Calculations on Lu4CuIn3 (P4/mmm) (+0.8% biaxial strain in the (001) plane) with PET-MAD-S 1.6 (machine-learned potential) yield an average volume per atom of 23.2 Å³/atom.

With vdW-DF-C09, we obtain for Ta<sub>4</sub>Hf<sub>3</sub>N<sub>7</sub> (C2/m, No. 12) an average volume per atom of 11.0 Å³/atom.

Calculations on YCaSe<sub>2</sub> (R-3m, No. 166) (ε<sub>biax</sub> = +3% in the (0001) plane) with r2SCAN yield an average volume per atom of 25.6 Å³/atom.

Calculations on VCsCl<sub>6</sub> (F-43m, No. 216) with PBEsol yield an average volume per atom of 31.5 Å³/atom.

With r2SCAN, we obtain for Ag<sub>2</sub>SiS<sub>3</sub> (P2<sub>1</sub>/c, No. 14) (ε<sub>biax</sub> = +1% in the (001) plane) an average volume per atom of 21.6 Å³/atom.

With GAM, we obtain for SrCdW2O8 (I-4) an average volume per atom of 14.4 Å³/atom.

With PET-OMat-S (machine-learned potential), we obtain for Zr<sub>3</sub>Hf<sub>3</sub>GeSi<sub>2</sub> (P-62m, No. 189) an average volume per atom of 19.6 Å³/atom.

When unstrained CaIrO3 (Cmcm) is measured, the volume is 11.31 Å³/atom (205 K, diffraction). With HISS, we obtain for CaIrO3 (P6322) (+1.5% biaxial strain in the (0001) plane) an average volume per atom of 13.7 Å³/atom.

Calculations on Zr<sub>4</sub>N<sub>3</sub> (C2/m, No. 12) with PBEsol yield an average volume per atom of 13.5 Å³/atom.

Calculations on ZnMgCd<sub>4</sub>Se<sub>4</sub>Te<sub>2</sub> (Pmm2, No. 25) (at p = 3 GPa) with r2SCAN yield an average volume per atom of 27.9 Å³/atom.

Calculations on AgSc<sub>3</sub>CdMg (I4/mmm, No. 139) (ε<sub>biax</sub> = +1% in the (110) plane) with PET-MAD-S 1.6 (machine-learned potential) yield an average volume per atom of 21.6 Å³/atom.

Calculations on Ru<sub>4</sub>Fe<sub>5</sub>Si<sub>3</sub> (Imm2, No. 44) with HSE06 yield an average volume per atom of 12.4 Å³/atom.

Calculations on LaFCl<sub>2</sub> (R3m, No. 160) (under uniaxial strain of +1.5% in the [1-100] direction) with PBEsol+D3 (remark: doubtful: it relaxed to a cell whose proportions differ from the given one's by over 8%) yield an average volume per atom of 22.0 Å³/atom.

With PBEsol, we obtain for GaPtLaO<sub>6</sub> (P312, No. 149) an average volume per atom of 13.2 Å³/atom.

With HSE06+D3, we obtain for CTe<sub>2</sub> (R-3c, No. 167) (at p = 1 GPa) an average volume per atom of 32.5 Å³/atom.

Calculations on Al<sub>5</sub>Cu<sub>4</sub>Ta (P4/mmm, No. 123) with PBEsol yield an average volume per atom of 13.6 Å³/atom.